{"compound": "C15 TiCo2", "space_group": "Fd-3m", "system": "Cr substituting for Co, 25% Cr", "method": "LDA", "density of states within about 0.4 eV of the Fermi level [states/eV per atom]": 1.238}
{"compound": "InBaP", "space_group": "Pnma, No. 62", "method": "LDA", "density of states within about 0.4 eV of the Fermi level [states/eV per atom]": 0.202}
{"compound": "CaSrSi", "space_group": "P31m, No. 157", "system": "neutral Sr on the Ca site (Sr_{Ca}), 27-atom simulation cell, with respect to the elemental phases", "method": "PBEsol", "formation energy [eV]": 0.3}
{"compound": "Ti₃Hf₂CN₄", "space_group": "I4mm, No. 107", "system": "(110) surface, 8.7 Å thin film", "method": "r²SCAN+SOC", "work function [eV]": 2.6}
{"compound": "SnWS₃Se", "space_group": "Imm2, No. 44", "method": "LDA", "density of states within about 0.4 eV of the Fermi level [states/eV per atom]": 0.406}
{"compound": "Y2Ir4CuP3", "space_group": "P-4m2", "system": "Te substituting for P (4-fold site), 1 in 12", "method": "HSE06", "remark": "doubtful: it includes the strain energy of another functional's geometry", "substitution energy [eV]": 1.4}
{"compound": "Ni₅Mg", "space_group": "Cmmm, No. 65", "system": "(010) surface, 10.7 Å thin film", "method": "PET-OMat-S (machine-learned potential)", "surface energy [J/m2]": 2.4}
{"compound": "WSi₅C₆", "space_group": "P2, No. 3", "method": "BEEF-vdW", "density of states within about 0.4 eV of the Fermi level [states/eV per atom]": 0.397}
{"compound": "Mo3FeS4", "space_group": "P-1", "method": "PBEsol", "volume [Å³/atom]": 16, "experiment": "volume 16.79 Å³/atom (diffraction)"}
{"compound": "SnNi₂Hf₂", "space_group": "P4₂/mnm, No. 136", "system": "(100) surface, 10.5 Å thin film", "method": "HISS", "remark": "doubtful: it includes the strain energy of another functional's geometry", "surface energy [J/m2]": 2.2}
{"compound": "La2O3", "space_group": "R-3c", "system": "S substituting for O, 1 in 18", "method": "r2SCAN", "theoretical widest gap near the Fermi level [eV]": 4.102, "theoretical gap between filled and empty levels [eV]": 4.102, "experiment": "undoped La2O3 (P-3m1): band gap 6.0 eV"}
{"compound": "Cu₂La₂O₅", "space_group": "Pbam, No. 55", "system": "(010) surface, 10.4 Å thin film", "method": "HSE06", "remark": "doubtful: it includes the strain energy of another functional's geometry", "surface energy [J/m2]": 0.5}
{"compound": "NiPd₄", "space_group": "I4/mmm, No. 139", "system": "(101) surface, 8.1 Å thin film", "method": "MS1", "work function [eV]": 4.4}
{"compound": "Zr₂S", "space_group": "P3̄m1, No. 164", "method": "HSE06", "theoretical band gap [eV]": 0.0}
{"compound": "Sn₃Ge₄C", "space_group": "P3m1, No. 156", "system": "(112̄0) surface, 8.1 Å thin film", "method": "r2SCAN", "density of states within about 0.2 eV of the Fermi level [states/eV per atom]": 0.347}
{"compound": "CSi₃", "space_group": "Cmme, No. 67", "method": "r2SCAN", "density [g/cm³]": 2.429, "mean distance to the nearest neighbour [Å]": 2.000, "lattice constant a [Å]": 3.552, "lattice constant b [Å]": 8.775, "lattice constant c [Å]": 8.446, "mean distance from C to its 4 nearest neighbours [Å]": 1.944}
{"compound": "ThLa₂CaN₄", "space_group": "I4/mmm, No. 139", "system": "(100) surface, 10.2 Å thin film", "method": "HSE06", "electron affinity [eV]": 1.2}
{"compound": "Sn₃PbTe₄", "space_group": "Cmmm, No. 65", "system": "Cu replacing Sn (Cu_{Sn}) (site 1 of 2), site fraction 1/12", "method": "HSE06", "remark": "doubtful: it includes the strain energy of another functional's geometry", "substitution energy [eV]": 0.6}
{"compound": "SnHg3S4", "space_group": "P-43m", "method": "LDA", "volume [Å³/atom]": 26}
{"compound": "Cu3Au5In", "space_group": "Cm", "method": "PET-MAD-S 1.6 (machine-learned potential)", "bulk modulus [GPa]": 115}
{"compound": "Ga₃In₂N₅", "space_group": "I4̄m2, No. 119", "system": "neutral Ga self-interstitial (Gaᵢ), 50 atoms per supercell", "method": "BEEF-vdW", "theoretical gap between filled and empty levels [eV]": 0.000}
{"compound": "CuInSn", "space_group": "P42/mmc", "system": "(101) surface, 10.9 Å film", "method": "r2SCAN", "work function [eV]": 4.3}
{"compound": "SnSrBa₂Te₄", "space_group": "Amm2, No. 38", "method": "LDA", "remark": "doubtful: it includes the strain energy of another functional's geometry", "formation energy [eV/atom]": -1.4}
{"compound": "MnAuO3", "space_group": "P21/m", "system": "neutral H interstitial, 30-atom cell", "method": "PBEsol+DMFT", "remark": "not the ground state", "largest lasting moment of a d shell in the paramagnet [μB]": 4.670, "largest instantaneous moment of a d shell [μB]": 4.705}
{"compound": "Cu₅Rh₂", "space_group": "C2/c, No. 15", "system": "(110) surface, 8.3 Å thin film", "method": "PBEsol", "work function [eV]": 4.9}
{"compound": "Si6C", "space_group": "I-4m2", "system": "Ge substituting for Si (site 4 of 7), 8.33% Ge", "method": "r2SCAN", "density of states within about 0.4 eV of the Fermi level [states/eV per atom]": 0.038}
{"compound": "NiPt₅", "space_group": "Cmmm, No. 65", "system": "(010) surface, 17.4 Å thin film", "method": "rMS-RPBEl", "magnetic moment [μB/atom]": 0.3}
{"compound": "MnLiF₄", "space_group": "P2₁/c, No. 14", "system": "(010) surface, 4.6 Å thin film", "method": "HSEsol", "electron affinity [eV]": 4.6}
{"compound": "Pt₃Sr", "space_group": "C2/m, No. 12", "system": "Au replacing Pt (Au_{Pt}) (site 2 of 3), site fraction 1/27", "method": "r2SCAN", "lattice constant a [Å]": 9.502, "lattice constant b [Å]": 5.487, "lattice constant c [Å]": 9.452, "mean distance from the doped site to its 6 nearest neighbours [Å]": 2.763, "change in volume per atom [%]": 0.380}
{"compound": "Sc4C2SbP", "space_group": "P-6m2", "system": "Sn substituting for Sb, 1 in 4", "method": "r²SCAN+SOC", "density of states within about 0.4 eV of the Fermi level [states/eV per atom]": 0.208}
{"compound": "Al₉Cu₂Ni₂Pt₂", "space_group": "P3̄m1, No. 164", "system": "Sn replacing Al (Sn_{Al}) (next to 6 Ni), site fraction 1/27", "method": "optB88-vdW", "density of states within about 0.4 eV of the Fermi level [states/eV per atom]": 0.213}
{"compound": "Cd₂KCsP₂", "space_group": "P3̄m1, No. 164", "system": "neutral Cs on the K site (Cs_{K}), 24-atom simulation cell, with respect to the elemental phases", "method": "vdW-DF-cx", "remark": "doubtful: it includes the strain energy of another functional's geometry", "formation energy [eV]": 0.0}